DFT results

1. InCdAsS (#160): rSCAN theoretical band gap 0.5 eV
2. HfZr2MoN4 (Pmmm): HSE06 theoretical band gap 0.0 eV
3. SnPtS3Se (C2/m): revM11 theoretical minimum direct band gap 6.027 eV
4. cubic gallium(III) nitride, +1% equibiaxial strain in (110): PET-OMat-S (machine-learned potential) volume 12 Å³/atom [experimental value: unstrained GaN (P63mc): volume 11.52 Å³/atom (diffraction)]